We ran LDA on tetragonal SnAu₂Sb [P4/mmm] and found that its density of states within about 0.2 eV of the Fermi level is 0.443 states/eV per atom and its mean Fermi velocity is 11.39 10⁵ m/s.
When tetragonal Sn₂SrBa₂O₇ [I4/mmm] is calculated with HSE06, the computed smallest direct gap is 4.183 eV.
We ran HSE06 on rhombohedral PbB₂ZrO₆ [R3̄] and found that its computed band gap is 5.45 eV.
We ran BLYP on β′-RuTa (at 4 GPa) and found that its density of states within about 0.2 eV of the Fermi level is 1.085 states/eV per atom and its mean Fermi velocity is 4.662 10⁵ m/s.
We ran PET-OMat-S (machine-learned potential) on CoPdCu4Zn6 [I4/mmm] and found that its bulk modulus is 119 GPa.
We ran LDA on rhombohedral AlInZn₃Te₆ [R3] and found that its mean electron mass is 0.14 electron masses.
We ran HSE06 on tetragonal BiGaCo₂Nb₂ [I4̄2d] and found that its volume is 16.6 Å³ per atom.
We ran LDA on cubic xenon (Xe) [Fm3̄m] (at 2 GPa) and found that its computed smallest direct gap is 5.857 eV. Experiment gives Xe (solid, Fm-3m) at ambient pressure a band gap of 9.28 eV (exciton absorption spectrum).
We ran PBEsol+DMFT on tetragonal Al₃FeRu₄ [P4/mmm] (-1.5% uniaxial strain along [001]) and found that its largest lasting moment of a d shell in the paramagnet is 2.298 μB, its largest instantaneous moment of a d shell is 2.617 μB and its mass enhancement of the quasiparticles is 1.628.
We ran r2SCAN on rhombohedral InLaBi₂O₆ [R3] and found that its onset of strong absorption (10 per μm) is 3.591 eV, its reflectance at 589 nm is 17.75 %, its refractive index at 589 nm is 2.456, its extinction coefficient at 589 nm is 0.000, its refractive index at 193 nm is 2.077 and its extinction coefficient at 193 nm is 1.395.
We ran PBEsol on fcc titanium and found that its transverse speed of sound in a polycrystal is 2.791 km/s and its elastic Debye temperature is 365.8 K. In experiments on Ti (hcp, P63/mmc), the Debye temperature is 430 K. In experiments on Ti (phase not stated), the transverse speed of sound is 3125 m/s (polycrystal, 293 K, isotropic, unbounded solid).
When monoclinic C₁₄H₂₄CoN₂O₁₅As₄ [C2/c] is calculated with HSE06 (remark: doubtful: the run may have ended in a false, metastable or unconverged electronic or spin state), the net moment is 0.02 μB per atom.
When tetragonal Al₃Nb₄ [I4/mmm] (-1.5% biaxial strain in the (001) plane) is calculated with r2SCAN, the volume is 17.1 Å³ per atom.
When rhombohedral Al₂PAs [R3̄m] is calculated with r2SCAN, the elastic constant C13 is 33.07 GPa, the elastic constant C33 is 169.1 GPa, the elastic constant C44 is 36.98 GPa, the Poisson's ratio (Hill average) is 0.252, the Vickers hardness (empirical estimate) is 6.708 GPa and the longitudinal speed of sound in a polycrystal is 6.723 km/s.
We ran PBEsol+SOC on D019 Co₃Mo [P6₃/mmc] (+0.5% biaxial strain in the (0001) plane) and found that its net moment is 0.21 μB per atom.
We ran SevenNet-0 (machine-learned potential) on cubic InAg₇ [Fm3̄m] and found that its energy of formation is -0.03 eV per atom.
We ran MS0 on rhombohedral ZnCd₃S₂Te₂ [R3m] (remark: doubtful: it includes the strain energy of another functional's geometry) and found that its energy of formation is -0.53 eV per atom.
We ran HSE12s on tetragonal GaInTi₂ [P4/mmm] and found that its computed band gap is 0.00 eV.
When rhombohedral SrP₂PtO₆ [R3̄m] is calculated with r2SCAN, the density is 5.731 g/cm³, the mean distance to the nearest neighbour is 1.793 Å, the lattice constant a is 5.209 Å, the lattice constant c is 16.30 Å and the mean distance from the P site to its 3 nearest neighbours is 1.616 Å.
When monoclinic Be₂KF₅ [C2] is calculated with HSE06, the lattice constant a is 8.067 Å, the lattice constant b is 4.505 Å, the lattice constant c is 6.073 Å, the density is 2.294 g/cm³, the mean distance to the nearest neighbour is 1.674 Å and the β of the conventional cell is 93.80 °.
When WGe [P4/nmm] is calculated with HSE06, the computed band gap is 0.00 eV.
When ludlockite Fe₄PbAs₁₀O₂₂ (+1% biaxial strain in the (001) plane) is calculated with rVV10 (remark: not the ground state; without LO-TO splitting), the top optical phonon is 725 cm⁻¹.
When triclinic C₆H₈O₄ [P1] (+1.2% biaxial strain in the (010) plane) is calculated with HSE06+D3, the volume is 8.8 Å³ per atom. In experiments on unstrained C6H8O4 (P1), the volume is 9.21 Å³/atom (293 K, diffraction).
When tetragonal TiAlAuSe₄ [I4̄] is calculated with LDA, the onset of strong absorption (10 per μm) is 1.279 eV, the reflectance at 589 nm is 36.99 %, the refractive index at 589 nm is 3.291, the extinction coefficient at 589 nm is 1.574, the refractive index at 193 nm is 1.874 and the extinction coefficient at 193 nm is 1.557.